YScGe2 [Amm2] | r2SCAN | atomic volume: 21.0 A^3/atom
Zn2FeAl3O8 [R-3m] | r2SCAN+U | atomic volume: 9.8 A^3/atom
BaHfSe3 [C2221] | r2SCAN+rVV10 | atomic volume: 28.0 A^3/atom
half-Heusler ScPtSb [F-43m] | r2SCAN | atomic volume: 21.4 A^3/atom
C30H22Br8Cd2N4O12 [P-1] | r2SCAN+rVV10 | atomic volume: 12.1 A^3/atom
HgAlTe2 [I4/mcm] | r2SCAN+rVV10 | atomic volume: 29.7 A^3/atom
SrNiAl9 [P63/mmc] | r2SCAN | atomic volume: 18.0 A^3/atom
Cr2RhWO8 [Cmmm] | r2SCAN+U | atomic volume: 10.4 A^3/atom
K3ErCl6 [P21/c] | r2SCAN+rVV10 | atomic volume: 28.6 A^3/atom [measured: volume 29.79 Å³/atom (diffraction)]
MnZnGa [Cmcm] | r2SCAN | atomic volume: 14.5 A^3/atom
NaCu2CmF8 [I422] | r2SCAN+U | atomic volume: 12.9 A^3/atom
Fr4Sb2Se5 [Cm] | r2SCAN+rVV10 | atomic volume: 44.5 A^3/atom
Sc3CuGa2 [P4/mmm] | r2SCAN | atomic volume: 18.1 A^3/atom
YFeRuGe2 [I-4m2] | r2SCAN | atomic volume: 17.1 A^3/atom
KMnSnCl5 [C2/c] | r2SCAN+U+rVV10 | atomic volume: 30.1 A^3/atom
MgZr2 [I4/mmm] | r2SCAN | atomic volume: 23.2 A^3/atom
CuZn [C2/m] | r2SCAN | atomic volume: 12.5 A^3/atom [measured: CuZn (Pm-3m): volume 12.77 Å³/atom (diffraction)]
VP4O12 [C2/c] | r2SCAN+U | atomic volume: 12.8 A^3/atom
CaPd3Bi2 [C2/m] | r2SCAN | atomic volume: 21.9 A^3/atom
Ag5Sb [C2/m] | r2SCAN | atomic volume: 18.7 A^3/atom
IrPd5Zn6 [Cmmm] | r2SCAN | atomic volume: 13.8 A^3/atom
SrAg3In [Imma] | r2SCAN | atomic volume: 24.3 A^3/atom
Fe2VO3(PO4) [Cm] | r2SCAN+U | atomic volume: 11.6 A^3/atom
PbSn(PO4)2 [P21/c] | r2SCAN | atomic volume: 13.3 A^3/atom